When Eu2O2Se (P-3m1) is measured, a = 3.902 Å (single crystal, 100 K, single-crystal X-ray diffraction). PBEsol gives Eu₂O₂Se [#164] a lattice parameter a of 3.867 Å, a c lattice constant of 6.935 Å, a ρ of 7.672 g cm⁻³, an average distance from each atom to its closest neighbor of 2.444 Å, a minimum first-shell distance around Eu of 2.301 Å and a first-shell Eu bond distance (max.) of 2.324 Å.
r2SCAN predicts that TaO [#166] (remark: without LO-TO splitting) has a maximum zone-center phonon frequency (no LO-TO splitting) of 350 cm-1.
PBEsol predicts that Pt₃W₂Nb [#123] has an elastic constant C33 of 470.4 GPa, an elastic constant C44 of 190.1 GPa, an isotropically averaged Drude plasma energy of 6.069 eV, an intraband plasma energy for polarisation parallel to the basal plane of 6.472 eV, an orientation-averaged ρλ product of 8.339 10⁻¹⁶ Ω m² and a basal-plane resistivity scaling figure of merit (ρ0λ) of 7.323 10⁻¹⁶ Ω m².
PBEsol predicts that NiHfP [#187] ((0001) in-plane biaxial strain of +2.4%, no out-of-plane cell relaxation) (remark: without LO-TO splitting) has a maximum zone-center phonon frequency (no LO-TO splitting) of 397 cm-1.
HSE06 gives Ti₂Ba₃O₇ [#42] (uniaxial strain ε = -2.25% along [010]) a calculated bandgap energy of 3.98 eV.
r2SCAN gives In₃NAs₂ [#156] a lattice parameter a of 4.051 Å, a c lattice constant of 20.11 Å, a ρ of 5.906 g cm⁻³ and an average distance from each atom to its closest neighbor of 2.416 Å.
PBEsol predicts that ilmenite-type SnZnO₃ [#148] (biaxial ε∥ = -3%, (0001) plane) has a cell volume per atom of 11.0 Å³ per atom.
HSE06 gives HfWS2Te2 [P3m1] a calculated bandgap energy of 0.00 eV.
Experimentally, unstrained ZnS (2H, P63mc) has a band gap of 3.91 eV (2 K, gap at Gamma). DD-RSH-CAM predicts that hexagonal ZnS (shear strain of +2.25% between the [0001] and [11̄00] directions) has a calculated minimum direct band gap of 4.119 eV.
HSE06 predicts that Gd3GaO6 [R3] (remark: doubtful) has a hole effective mass mh* harmonically averaged over directions of 2.373 m₀.
PBEsol gives LiNa₂Sb [#194] a hole effective mass mh* harmonically averaged over directions of 0.316 m₀, a Hill shear modulus of 17.60 GPa, a Hill Young's modulus EH of 42.26 GPa, an elastic constant C11 of 53.28 GPa and an elastic constant C12 of 12.21 GPa.
PET-MAD-S 1.6 (machine-learned potential) gives Au₃V [#123] (remark: not the ground state) a ΔEf of -0.01 eV/atom.
LDA gives TiK₂H₆ [#189] a mean electronic dielectric constant ε∞ of 4.367, an orientationally averaged refractive index in the long-wavelength limit of 2.090 and a Δn (ne − no) of 0.352.
r2SCAN gives Cd₃MgSe₂Te₂ [#35] a calculated bandgap energy of 1.35 eV.
HSE06 predicts that ZnMgS₂ [#122] (uniaxial strain ε = +3% along [110]) (remark: without LO-TO splitting) has a maximum zone-center phonon frequency (no LO-TO splitting) of 342 cm-1.
r2SCAN predicts that PtVO₄ [#109] (remark: not the ground state) has a ΔEf of -1.65 eV/atom.
r2SCAN predicts that Bi₂Fe [#58] has a magnetic moment per atom of 0.73 μB per atom.
N12 gives V₂BC [#38] (keeping the Ti₂BC lattice) a calculated bandgap energy of 0.00 eV.
r²SCAN+D3(BJ)-ATM predicts that Sn₂ZrTiAs₂ [#99] (keeping the TiZrSn₂Sb₂ lattice) has an electronic DOS in a window of about ±0.2 eV centered on the Fermi energy of 0.508 states/eV per atom.
PET-OMAD-S (machine-learned potential) predicts that Sn₂CdBeAs₄ [#82] has a Hill shear modulus of 27.81 GPa, a Hill Young's modulus EH of 71.93 GPa, an elastic constant C11 of 81.45 GPa, an elastic constant C12 of 46.11 GPa, an elastic constant C13 of 45.36 GPa and an elastic constant C33 of 85.16 GPa.
HSE06 gives AgAl7 [Pmmm] an electronic DOS in a window of about ±0.2 eV centered on the Fermi energy of 0.336 states/eV per atom.
r2SCAN gives Ga₆SbAs₅ [#8] (remark: doubtful) an electron effective mass of 0.17 m₀.
BEEF-vdW predicts that Ag₂BaSiSTe₃ [#8] has an electron effective mass of 0.16 m₀.
PET-OMAD-S (machine-learned potential) gives Sn2Si3Ge3 [Pm] a Hill shear modulus of 33.37 GPa, a Hill Young's modulus EH of 85.08 GPa, a highest zone-center phonon frequency of the computed cell of 373.0 cm-1, an energy of mixing ΔE_mix (reference states: SnGe₃ and SnSi₃, both in space group R3m) of 14.34 meV per atom, a Poisson's ratio (Hill) of 0.275 and a HV (empirical estimate) of 5.039 GPa.